Computed values

rev-vdW-DF2 run on HfMo(010) surface in #65, t_film = 7.4 Å (remark: doubtful: it includes the strain energy of another functional's geometry) finished: surface formation energy = 1.97 J/m2
PBE run on yttrium niobate(001) surface in #13, t_film = 10.6 Å finished: surface formation energy = 0.82 J/m2
r2SCAN run on LiGe2N3 in #36, antimony at the germanium position, sublattice concentration 1/12 finished: calculated widest band gap in the vicinity of the Fermi level = 1.997 eV, calculated ε(lowest unoccupied) − ε(highest occupied) = 0.304 eV [measured: LiGe2N3 (Cmc21): optical gap 3.9 eV (at room temperature, by diffuse reflectance, on a powder)]
rev-vdW-DF2 run on LiSbTe2 in P-3m1, neutral Sb interstitial, 36-atom cell, from the pure elements (remark: doubtful) finished: energy of formation = 2.17 eV
BLYP run on NaCl-type calcium selenide(001) surface, t_film = 14.9 Å (remark: doubtful: it includes the strain energy of another functional's geometry) finished: surface formation energy = 0.26 J/m2
PBEsol run on CuGaAl in F-43m, neutral Ga vacancy, 24-atom cell, from the pure elements finished: energy of formation = 1.88 eV
HSE06@PBE run on orthorhombic magnesium silicon nitride(100) surface, t_film = 8.0 Å finished: electron affinity (EA) = 2.31 eV
PBE+D3(BJ) run on TiSn3S3Se5 in #156, gallium at the tin position (site 1 of 3), sublattice concentration 1/9 finished: a-axis lattice constant = 3.683 Å, cell parameter along the c axis = 23.34 Å, mean dopant-site bond length (CN = 6) = 2.558 Å, lattice volume change on a per-atom basis = -2.213 %
PBE+D4 run on anticotunnite sodium sulfide(001) surface, t_film = 8.3 Å finished: calculated energy gap = 1.88 eV
PBE run on SnSiO4 in Cmmm, (010) surface, 13.0 Å film finished: mean nearest-neighbour distance = 1.862 Å, extent of the slab's atomic coordinates along the surface normal = 12.23 Å, minimum interatomic distance = 1.758 Å
PBEsol run on In4Al2N4AsP in #8 finished: mean atomic volume = 17.1 Å^3/atom
PBE run on PdNiSi2(010) surface in #26, t_film = 17.8 Å finished: mean nearest-neighbour distance = 2.349 Å, extent of the slab's atomic coordinates along the surface normal = 16.61 Å, minimum interatomic distance = 2.310 Å
MACE-MPA-0 (machine-learned potential) run on CuAu-ordered Ga2PAs in P-4m2, neutral P vacancy, 32-atom cell, from the pure elements finished: energy of formation = 2.81 eV
PBE run on rock-salt lead telluride(110) surface, t_film = 7.0 Å finished: surface formation energy = 0.43 J/m2
PBEsol run on Ti8C5 in R-3m, N substituting for C (site 2 of 3), 1 in 10 finished: electronic density of states near the Fermi level (within about 0.4 eV) = 0.485 states/eV per atom
PBE run on α-manganese sulfate finished: max. atomic spin moment ms = 4.140 μB [measured: ordered moment 4.8 μB (orthorhombic, for Mn, 4.2 K)]